Simulation summary

According to HSE, Sr(N3)Br (space group P21/m) has a calculated band gap of 5.27 eV.

According to r2SCAN+rVV10, AgI8Br (space group P1) has a cell volume per atom of 37.9 A^3/atom.

At the r²SCAN level, Co2BeB3 (space group P6/mmm) shows a magnetic moment per atom of 0.25 μ_B/atom.

According to r2SCAN+rVV10, (H3O)MgAlF6 (space group Ima2) has a magnetic moment per atom of 0.00 μ_B/atom.

According to r2SCAN+rVV10, Mn5Br4Cl8 (space group P1) has a crystallographic density D_x of 3.53 g cm⁻³, a decomposition energy ΔE_d (compound minus competing phases) of 26 meV atom⁻¹ and a cohesive energy of the solid of 3.36 eV per atom.

According to r2SCAN+rVV10 fit to orders, mean field, HgMnS2 (space group I-42d) has a Néel temperature in the mean-field approximation from a fit to the energies of magnetic configurations of 403 K.

At the HSE level, BiBr3 (space group C2/m) shows a calculated minimum direct band gap of 3.49 eV.

At the r²SCAN level, KSrFeH7 (space group P-4) (without spin polarization) shows an enthalpy of formation of -0.32 eV per atom.

According to r2SCAN+rVV10, KC9 (space group R-3m) has a magnetic moment per atom of 0.00 μ_B/atom.

At the r²SCAN level, TmAuIn (space group P-62m) shows an enthalpy of formation of -0.86 eV per atom.

At the PBEsol, Reuss's bound at 300 K level, Ca2Pd4GeAs (space group Pmn21) shows a Reuss-averaged bulk modulus at 300 K (PBEsol) of 98 GPa.

According to r2SCAN+U, AgNiF4 (space group I-4m2) has an enthalpy of formation of -1.70 eV per atom.

At the r2SCAN+U level, Ca2NiTeO6 (space group P21/c) shows a calculated minimum direct band gap of 3.28 eV.

At the AFQMC on the volume (with the RPA's size correction and r2SCAN's curve) level, wurtzite MgSe (space group P63mc) shows an AFQMC equilibrium volume of 26.03 A^3/atom and an AFQMC bulk modulus of 50 GPa. In experiments on MgSe (Fm-3m), the bulk modulus is 62.8 GPa (powder, energy-dispersive X-ray diffraction under pressure).

According to r2SCAN+rVV10, Li2HgGeSe4 (space group Pmn21) has a crystallographic density D_x of 5.14 g cm⁻³, a decomposition energy ΔE_d (compound minus competing phases) of -18 meV atom⁻¹ and a cohesive energy of the solid of 3.10 eV per atom. Experiment gives it a density of 5.119 g/cm³ (orthorhombic, calculated from X-ray cell).

At the r2SCAN+rVV10 level, YO(OH) (space group P63mc) shows a magnetic moment per atom of 0.00 μ_B/atom.

According to GGA-PBE, SrZnB2O5 (space group C2221) has a cell volume per atom of 12.5 A^3/atom.

According to r2SCAN+U, FeRuTa2O8 (space group Imm2) has a cell volume per atom of 11.2 A^3/atom.

According to r2SCAN+rVV10, Cs2SnBr2Cl4 (space group I4/mmm) has a crystallographic density D_x of 3.98 g cm⁻³, a decomposition energy ΔE_d (compound minus competing phases) of 4 meV atom⁻¹ and a cohesive energy of the solid of 3.21 eV per atom.

At the r2SCAN+rVV10 level, CsBiHg2Br6 (space group Pc) shows an enthalpy of formation of -0.95 eV per atom.

At the r²SCAN level, RbSn (space group P42/n) shows a magnetic moment per atom of 0.00 μ_B/atom.

According to r²SCAN, Ba4Cu3SnO9 (space group Pm-3n) has a magnetic moment per atom of 0.00 μ_B/atom.

At the r²SCAN level, Zr5FeSb3 (space group P63/mcm) shows a crystallographic density D_x of 7.76 g cm⁻³, a decomposition energy ΔE_d (compound minus competing phases) of 19 meV atom⁻¹, a cohesive energy of the solid of 5.22 eV per atom and a total DOS at the Fermi energy of 0.56 per eV per atom.

At the GGA-PBE level, Ca2PtO4 (space group Pbam) shows a cell volume per atom of 12.9 A^3/atom.